{"compound": "Ba2TiPbO6", "space_group": "P4/mmm", "method": "DFT-PBEsol", "bulk modulus [GPa]": 143}
{"compound": "ilmenite-type lithium metaarsenate", "method": "vdW-DF-cx", "remark": "doubtful", "hole mass (harmonic mean over directions) [m_e]": 2.961}
{"compound": "SiGe", "space_group": "Cm", "system": "+1.6% (001) biaxial strain", "method": "DFT-PBE", "longest distance from Si to its first shell of neighbours [Å]": 2.483, "strain normal to the (001) plane [%]": -0.569}
{"compound": "WAl4", "space_group": "I4/m", "method": "SCAN", "density of states within about 0.2 eV of the Fermi level [states/eV per atom]": 0.503}
{"compound": "MgZn3O4", "space_group": "P3m1", "system": "under uniaxial strain of -0.8% in the [1-100] direction", "method": "WC", "hole mass (harmonic mean over directions) [m_e]": 0.661}
{"compound": "Mg2HfGeO6", "space_group": "R3", "system": "under 4 GPa pressure", "method": "DFT-PBEsol", "volume [Å³/atom]": 10}
{"compound": "CuCr2O4", "space_group": "Imma", "method": "DFT-PBE", "volume [Å³/atom]": 10, "observed": "CuCr2O4 (I41/amd): volume 10.10 Å³/atom (293 K, diffraction)"}
{"compound": "ZrPtS2Se2", "space_group": "Pm", "method": "PBE+D3(BJ)", "formation energy [eV/atom]": -0.9}